DFT results

| Formula | Symmetry | System | Functional | Remark | Result | experiment |
|---|---|---|---|---|---|---|
| potassium tetrabromoplatinate(II) | P4/mmm | (001) plane strained biaxially by +2%, remaining dimensions unchanged | LAK | - | average electron effective mass 0.70 mₑ | - |
| MoSi₂Zr | R3̄m | - | PBEsol+SOC | - | near-Fermi-level density of states (DOS, window half-width ≈ 0.2 eV) 0.637 states/eV per atom; mean Fermi velocity ⟨v_F⟩ 3.462 10⁵ m/s | - |
| Lu₂Na₃S₆Y | C2/m | - | DFT (PBEsol) | doubtful | average electron effective mass 0.50 mₑ | - |
| disilicon dinitride oxide | Cmc2₁ | uniaxial strain ε = +1% along [010] | GLLB-SC | - | theoretical minimum direct energy gap 8.004 eV | - |
| BIn₃P₄ | P4̄3m | - | DFT (PBEsol) | - | bulk modulus B_0 82 GPa | - |
| zinc-blende CdS | F-43m | +4.5% biaxial strain in the (001) plane | PET-OMAD-S (machine-learned potential) | - | volume per atom 25 Å^3/atom | unstrained CdS (F-43m): volume = 24.81 Å³/atom (diffraction) |
| TaWMo | P3m1 | - | AM05 | - | E_f -0.1 eV/atom | - |
| rock-salt magnesium oxide | - | at p = 3 GPa | GW (G₀W₀@PBE) | - | theoretical energy gap 7.4 eV | MgO (rock salt, Fm-3m) at ambient pressure: band gap = 7.7 eV |
| cesium auride | Pm3̄m | +2.4% isotropic strain within the (110) plane | RPBE+D3 | doubtful | average electron effective mass 0.33 mₑ | - |
| CNb₂Si | P6̄m2 | fixed W₂CSi cell | DFT (PBE) | - | theoretical energy gap 0.0 eV | - |
| rutile tin dioxide | P4₂/mnm | - | DFT (PBEsol) | - | bulk modulus B_0 192 GPa | bulk modulus = 205 GPa |
| A-lanthanum oxide | - | at p = 2.5 GPa | PBE0@PBE | - | theoretical energy gap 6.4 eV | La2O3 (hexagonal, P-3m1) at ambient pressure: band gap = 5.8 eV |
| InAlP2 | R-3m | - | MACE-MPA-0 (machine-learned potential) | - | volume per atom 19 Å^3/atom | - |
| BPSe₄ | I4̄ | - | DFT-LDA | - | Debye temperature from elastic wave velocities 255.2 K | - |
| NaH | Fm-3m | - | MS2 | - | volume per atom 14 Å^3/atom | volume = 14.53 Å³/atom (diffraction) |
| RuCuTi2 | P4/mmm | - | DFT (PBEsol) | - | E_f -0.4 eV/atom | - |